DFT results

Compound  Symmetry  Case  Method  Remark  Result  expt.
Cd6Se5Te  Cm  -1.6% biaxial strain in the (100) plane  DFT-PBEsol  -  orientationally averaged effective hole mass (harmonic average) 0.205 mₑ  -
orthorhombic YVO3  -  initial structure: Pnma  DFT-PBE  -  DOS within ~0.4 eV of EF 0.473 states/eV per atom; spin polarization around the Fermi energy 99.63 %; maximum local spin moment 1.735 μB  ordered moment 1.72 μB (for V, at 10 K, by neutron diffraction, on a single crystal)
yttrium scandium nitride (Y2Sc5N7)  Immm, orthorhombic  +1.5% shear deformation between [010] and [001]  DFT-PBEsol  -  DOS within ~0.4 eV of EF 0.042 states/eV per atom; E_strained − E_unstrained 1.243 meV atom⁻¹; shear stress σs 2.194 GPa  -
ilmenite zinc metastannate  -  -  DFT-PBE  -  computed smallest direct gap 1.614 eV  optical gap 3.7 eV (at an unstated temperature, by optical absorption)
polar orthorhombic zirconia  -  -  DFT-PBE  doubtful  me* 1.99 mₑ  -
FeTa2O6  P42/mnm  spins ferromagnetic  DFT-HSE06  -  magnetization M 0.44 Bohr magnetons per atom  -
barium strontium zirconium oxide (BaSrZr2O6)  Cmmm, orthorhombic  -  DFT-PBEsol  -  computed smallest direct gap 3.319 eV  -
zinc-blende cadmium selenide  -  -  rSCAN  -  volume per atom 28.7 Å^3/atom  CdSe (P63mc): volume 28.05 Å³/atom (diffraction)
cristobalite-type boron arsenate  -  +1.5% biaxial strain parallel to (001)  DFT-PBEsol  -  unit-cell edge length a 4.590 Å; lattice parameter c 6.729 Å; mass density 3.507 g/cm3; average nearest-neighbor distance ⟨dNN⟩ 1.516 Å; shortest B–neighbor distance in the first coordination shell 1.475 Å; largest B–ligand distance in the first coordination shell 1.475 Å  unstrained BAsO4 (I-4): density 3.642 g/cm³; unstrained BAsO4 (tetragonal, I-4): a = 4.467, c = 6.79 Å
Ag3Cu3Sn2  Pmm2  -  PET-OMAD-S (machine-learned potential)  -  incompressibility 102 GPa  -
spinel magnesium gallate  Fd-3m, cubic  -  DFT-r2SCAN  -  volume per atom 10.5 Å^3/atom  -
wurtzite gallium nitride  P63mc, hexagonal  -  DFT-PBEsol  -  mass density 6.112 g/cm3; average nearest-neighbor distance ⟨dNN⟩ 1.946 Å; unit-cell edge length a 3.183 Å; lattice parameter c 5.186 Å; average Ga-site bond length (4 nearest neighbors) 1.948 Å  density 6.1 g/cm³ (hexagonal, 293 K), a = 3.189, c = 5.186 Å (wurtzite, quoted experimental value)
GeSiO4  P321  -  HSE06@PBE  -  computed smallest direct gap 5.913 eV  -
HfSi5N8  Pm, monoclinic  +1.2% biaxial strain parallel to (001)  PET-MAD-S 1.6+D3(BJ) (machine-learned potential)  -  volume per atom 11.5 Å^3/atom  -
MnBi2Se2Te2  -  free-standing 2D crystal  WC  -  EA 4.61 eV  -
cesium lead bromide  I4/mcm, tetragonal  -  DFT (LDA)  doubtful: it includes the strain energy of another functional's geometry  energy relative to the Pm-3m phase -30.07 meV atom⁻¹  -
gallium indium phosphide (GaInP2)  P3m1, trigonal  -  PET-OMAD-S (machine-learned potential)  -  volume per atom 22.8 Å^3/atom  -
vanadium iron bromide (VFeBr6)  -  free-standing 2D crystal  DFT-PBEsol  not the ground state  magnetization M 0.76 Bohr magnetons per atom  -
niobium tungsten oxide (NbWO5)  Pmc21, orthorhombic  -  DFT-PBEsol  -  DOS within ~0.4 eV of EF 0.283 states/eV per atom  -
LiNbCl6  R-3  -  DFT-r2SCAN  -  computed smallest direct gap 2.521 eV  -
lead niobium oxide (Pb4Nb2O9)  P-3m1, trigonal  external pressure of 2 GPa  DFT-r2SCAN  -  volume change -2.154 %  -
CsRbPdHgI6  P42/mmc, tetragonal  -  DFT-HSE06  doubtful: it includes the strain energy of another functional's geometry  energy relative to the I-4m2 ordering -0.192 meV atom⁻¹  -
BAl3Sb2As2  Amm2, orthorhombic  -  DFT-PBEsol  -  formation energy per atom 0.02 eV/atom  -
intermetallic CuInSn  Amm2, orthorhombic  -  DFT-PBE  doubtful: it includes the strain energy of another functional's geometry  formation energy per atom 0.10 eV/atom  -
cubic calcium titanate  Pm-3m, cubic  -  SevenNet-l3i5 (machine-learned potential)  -  volume per atom 11.8 Å^3/atom  CaTiO3 (Pnma): volume 11.18 Å³/atom (diffraction)
tungsten molybdenum oxide (WMoO6)  I4/mmm, tetragonal  external pressure of 2.5 GPa  DFT (LDA)  -  computed smallest direct gap 0.185 eV  -
BiAsS3  -  free-standing 2D crystal, with the lattice vectors of BiSbS3  DFT (LDA)  -  EA 5.63 eV  -
lead titanium tin oxide (PbTi2SnO6)  P4/mmm, tetragonal  external pressure of 1.5 GPa  DFT-r2SCAN  -  unit-cell edge length a 3.915 Å; lattice parameter c 7.830 Å; mass density 7.160 g/cm3; average nearest-neighbor distance ⟨dNN⟩ 2.116 Å; shortest O–neighbor distance in the first coordination shell 1.947 Å; largest O–ligand distance in the first coordination shell 1.968 Å  -
indium aluminum antimonide (InAlSb2)  R3m, rhombohedral  with the lattice vectors of GaAlSb2  DFT-PBE  -  average nearest-neighbor distance ⟨dNN⟩ 2.655 Å; average In-site bond length (4 nearest neighbors) 2.749 Å  -
scandium copper telluride (ScCuTe2)  P3m1, trigonal  uniaxially strained by +2% along [11-20]  DFT-PBE  -  volume per atom 26.6 Å^3/atom  -
MnP-type NiSi  Pnma  -3% biaxial strain in the (001) plane, other dimensions held  DFT-PBE  -  average nearest-neighbor distance ⟨dNN⟩ 2.250 Å; shortest Ni–neighbor distance in the first coordination shell 2.250 Å; largest Ni–ligand distance in the first coordination shell 2.670 Å  -
indium aluminum oxide (InAlO3)  R-3c, rhombohedral  -  SevenNet-l3i5 (machine-learned potential)  -  incompressibility 171 GPa  -